CrGe2 in P6222, no spin by r²SCAN => volume 13.6 Å³ per atom
wurtz-stannite CdAg2GeS4 by G0W0 with spin-orbit coupling => theoretical band gap 1.85 eV [expt.: CdAg2GeS4 (Pna21): band gap 2.32 eV (UV/vis/NIR diffuse reflectance)]
triclinic ReSb7Te16F48 in P1 by r2SCAN+rVV10 => shear modulus 6 GPa, Young's modulus 18 GPa
triclinic Zn24Ca7BaO32 in P1, NM calculation by B3LYP => volume 13.7 Å³ per atom
brannerite-type MgV2O6 in C2/m by r²SCAN => shear modulus 39 GPa, Young's modulus 96 GPa
cubic WZnBa2O6 in Fm-3m, (110) face by r2SCAN+rVV10 => ionization potential 5.83 eV
SmCoSi2 in Cmcm, (110) surface by r²SCAN (remark: on (110), nearest to Si and Sm) => barrier to splitting adsorbed NH3 in r2SCAN 0.85 eV, energy of NH3's fragments side by side in r2SCAN -1.37 eV, transition-state energy for splitting NH3 in r2SCAN -0.205 eV
orthorhombic Nb2LiO5 in Cmcm, (110) face by r²SCAN => surface energy 0.85 J/m²
hexagonal Sn3Ti5 in P63/mcm by r2SCAN+rVV10 => volume 18.8 Å³ per atom [expt.: volume 19.13 Å³/atom (diffraction)]
rhombohedral AlGaO3 in R32, neutral oxygen vacancy defect (Vac_O), μ_O at the O-rich limit by HSE06 => defect formation energy 5.24 eV
orthorhombic CuPbO2 in Imma by r²SCAN => net moment 0.00 μB per atom
K2NbF6 in P-3m1, (0001) surface by HSE06, as a correction to r2SCAN+rVV10 => ionisation energy by HSE06 4.29 eV, electron affinity by HSE06 1.86 eV
cubic IrScBa2O6 in Fm-3m, neutral oxygen vacancy defect (Vac_O), μ_O at the O-rich limit by r²SCAN => defect formation energy 3.81 eV
monoclinic WZn8P8Se7S16 in Cm by r2SCAN+D4 => volume 21.1 Å³ per atom
hexagonal SnCuLa3S7 in P63 by r²SCAN => net moment 0.00 μB per atom
cubic Mg4TeS3 in Pm-3m by r²SCAN => bulk modulus 69 GPa
MoSb2 in C2/m by r²SCAN => bulk modulus 114 GPa
hexagonal MnPuGe in P63/mmc by r²SCAN => mean energy of a set of vacancies 1.26 eV
Fe2Co13 in C2/m, (31-1) surface by r²SCAN => surface energy 2.78 J/m²
orthorhombic Au5Pd6As in Immm, (123) face by the study of adsorption in BEEF-vdW (on RPBE's structures) => spread of the adsorption energy of H over BEEF-vdW's ensemble 0.10 eV, spread of the adsorption energy of OOH over BEEF-vdW's ensemble 0.38 eV, spread of the adsorption energy of H less that of OOH over BEEF-vdW's ensemble 0.35 eV
triclinic Sb16Se21S3 in P-1, copper interstitial (Cu_i) by r2SCAN+rVV10, against HSE06's band edges => defect's donor level, below the conduction-band bottom 0.34 eV, defect's acceptor level, above the valence-band top 1.14 eV, defect's deepest level, from the nearer band edge 0.34 eV
monoclinic AuO in C2/m, zinc interstitial (Zn_i) by the study of a defect (r2SCAN+rVV10, against HSE06's band edges) => defect's formation energy in mid-gap, under the growth that favours it 2.34 eV, interstitial's formation energy in mid-gap, from its element -1.01 eV
hexagonal Mn3W2Si in P63/mmc by r²SCAN => bulk modulus 253 GPa
Hf2AsTe2 in R-3m, (0001) surface by r2SCAN+rVV10 => surface energy 0.18 J/m²